HSE06 predicts that the (010) surface plane of monoclinic Al5ScN6 (space group C2/m, no. 12) (13.2 Å film) has a calculated smallest direct gap of 2.052 eV.

PBEsol gives orthorhombic Ta2S5 (space group Pmmn, no. 59) a calculated smallest direct gap of 0.951 eV.

HSE06 gives a nanosheet of r-BN (4 layers) a calculated smallest direct gap of 5.643 eV. When BN (hexagonal (layered), P63/mmc) is measured, the smallest direct gap is 6.42 eV (film, 300 K, photocurrent excitation spectroscopy).

HSE06 predicts that the (001) surface of α-cristobalite SiO2 (space group P41212) (7.0 Å film) has a calculated smallest direct gap of 5.347 eV. In the lab, bulk SiO2 (P42/mnm) shows an optical gap of 8.75 eV (single crystal, 290 K, optical absorption threshold).

HSE06 predicts that a nanosheet of monoclinic As2Se3 (space group C2/m, no. 12) (2 layers) has a calculated smallest direct gap of 1.246 eV. Measurements on bulk As2Se3 (phase not stated) find a smallest direct gap of 2.0 eV (single crystal, 300 K, optical absorption).

PBE predicts that monoclinic Al6As3SbP2 (space group Cm, no. 8) has a calculated smallest direct gap of 1.270 eV.

HSE06 predicts that the (100) surface plane of orthorhombic GaInAs2 (space group Pmn2_1, no. 31) (16.5 Å film) has a calculated smallest direct gap of 1.375 eV. In experiments on Ga0.5In0.5As (alloy, F-43m), the band gap is 0.72 eV (polycrystal, 300 K, direct, n = 5e16 to 2.5e18 cm-3, photoconductivity).

PBEsol predicts that the (11-20) surface of wurtzite CdSe (space group P63mc) (6.4 Å film) has a calculated smallest direct gap of 1.768 eV. As measured, bulk CdSe (wurtzite, P63mc) has a band gap of 1.75 eV (298 K).

PBE0@PBE gives a nanosheet of monoclinic SnGeS4 (space group P2/m, no. 10) (2 layers) a calculated smallest direct gap of 2.572 eV.

WC predicts that the (001) surface plane of monoclinic SnZnO3 (space group C2/m, no. 12) (15.3 Å film) has a calculated smallest direct gap of 1.610 eV. Experimentally, bulk SnZnO3 (R-3) has a band gap of 3.7 eV (powder, optical absorption).

PBE gives the (110) surface plane of tetragonal AlScN2 (space group P4/mmm, no. 123) (4.3 Å film) a calculated smallest direct gap of 1.000 eV.

HSE06@PBE gives the (001) surface plane of monoclinic ZnSeO4 (space group P2/c, no. 13) (7.2 Å film) (remark: doubtful: the cells may differ in a second way, such as a distortion that only some of them made, so their differences needn't come from the stated change) a calculated smallest direct gap of 4.351 eV.